According to AK13, S (space group P2_1/c) has a calculated smallest direct gap of 2.983 eV.

According to HSE06, CdCl6Ge (space group R-3) (on the lattice of CdSnCl6) has a calculated smallest direct gap of 2.791 eV, a Hill-averaged shear modulus GH of 9.02 GPa, an E_VRH of 22.75 GPa, a second-order elastic constant C11 of 24.80 GPa, a second-order elastic constant C12 of 6.26 GPa and a second-order elastic constant C13 of 11.00 GPa.

At the HSE06 level, GeSe2 (space group I-42d) shows a calculated smallest direct gap of 2.805 eV. In the lab, GeSe2 (P21/c) shows a band gap of 2.5 eV (crystalline).

At the LDA level, Pt2S6Ti (space group P-31m) shows a calculated smallest direct gap of 0.699 eV.

At the HSE06 level, MgO2Zn (space group C2/m) shows a calculated smallest direct gap of 4.060 eV. As measured, MgO2Zn (alloy, P63mc) has a band gap of 4.5 eV (film).

According to r²SCAN+rVV10, HgTe5Zn4 (space group R3m) has a calculated smallest direct gap of 0.938 eV.

According to HSE06, LiNbRhTl (space group F-43m) has a calculated smallest direct gap of 1.429 eV, a Hill-averaged shear modulus GH of 60.07 GPa, an E_VRH of 159.4 GPa, a second-order elastic constant C11 of 206.8 GPa, a second-order elastic constant C12 of 126.7 GPa and a second-order elastic constant C44 of 78.77 GPa.

At the HISS level, Al2As3Na2 (space group P2_1/c) (-1.2% biaxial strain in the (010) plane) shows a calculated smallest direct gap of 2.193 eV.

According to PBEsol+U+D3(BJ)-ATM, La6O12U (space group R-3) has a calculated smallest direct gap of 3.048 eV.

According to GLLB-SC, Cs2ScSe4Y (space group P-3m1) (+2.4% biaxial strain in the (11-20) plane) has a calculated smallest direct gap of 3.668 eV.

According to LDA, C16H11N3 (space group P-1) (at 3 GPa) has a calculated smallest direct gap of 1.597 eV.

According to SCAN+rVV10, CTe2 (space group Pbcn) has a calculated smallest direct gap of 0.912 eV.

At the HSE12s level, Cl6HgRbTl (space group P312) shows a calculated smallest direct gap of 3.522 eV.

According to HSE06+D3(BJ), BrIOSc2 (space group C2/m) (on the lattice of Y2OIBr) has a calculated smallest direct gap of 0.483 eV.

According to HSE06, Al7As2Sb5 (space group R3m) (-1% biaxial strain in the (0001) plane) has a calculated smallest direct gap of 1.216 eV.

At the SCAN0 level, C6H9N3Te2 (space group P2_1) shows a calculated smallest direct gap of 2.944 eV.